DFT results

[r²SCAN+rVV10] tetragonal FeGa3 (space group P42/mnm): atomic volume = 15.4 A^3/atom; vs lab value: volume = 16.07 Å³/atom (diffraction)
[HSE06] Sb2O5 (space group C2/c): atomic volume = 11.5 A^3/atom; vs lab value: volume = 11.37 Å³/atom (diffraction)
[BLYP] Pd2Si (space group P-62m): atomic volume = 15.3 A^3/atom; vs lab value: volume = 13.94 Å³/atom (diffraction)
[AM05] HfPtSn (space group F-43m): atomic volume = 20.8 A^3/atom; vs lab value: volume = 20.94 Å³/atom (diffraction)
[r²SCAN0] orthorhombic BiO(IO3) (space group Pca21): atomic volume = 14.9 A^3/atom; vs lab value: volume = 14.96 Å³/atom (296 K, diffraction)
[optB88-vdW] tetragonal TlSe: atomic volume = 29.4 A^3/atom; vs lab value: volume = 28.02 Å³/atom (diffraction)
[r²SCAN+D4] DyNiSb (space group F-43m): atomic volume = 20.7 A^3/atom; vs lab value: volume = 20.92 Å³/atom (diffraction)
[OFR2] TmAu3 (space group Pmmn): atomic volume = 18.7 A^3/atom; vs lab value: volume = 18.83 Å³/atom (diffraction)
[RPBE] tetragonal MnNi (space group P4/mmm): atomic volume = 12.2 A^3/atom; vs lab value: volume = 11.89 Å³/atom (diffraction)
[vdW-DF2] BaCuSeF (space group P4/nmm): atomic volume = 22.6 A^3/atom
[HSE06] tetragonal Tl4PbTe3 (space group I4/mcm): atomic volume = 33.2 A^3/atom; vs lab value: volume = 31.96 Å³/atom (diffraction)
[HSEsol] monoclinic CaSnSiO5 (space group C2/c): atomic volume = 12.0 A^3/atom; vs lab value: volume = 12.13 Å³/atom (300 K, diffraction)
[r2SCAN] galena (PbS) (space group Fm-3m): atomic volume = 26.7 A^3/atom; vs lab value: volume = 25.98 Å³/atom (200 K, diffraction)
[LAK] V2GeC (space group P63/mmc): atomic volume = 12.0 A^3/atom
[revPBE+D3] orthorhombic Ga2SnGeS6 (space group Fdd2) (remark: D3 may have made this false; it relaxed far from the starting structure): atomic volume = 23.0 A^3/atom; vs lab value: volume = 23.79 Å³/atom (298 K, diffraction)
[optB86b-vdW] K2Au2SnS4 (space group P-1): atomic volume = 26.7 A^3/atom; vs lab value: volume = 26.85 Å³/atom (diffraction)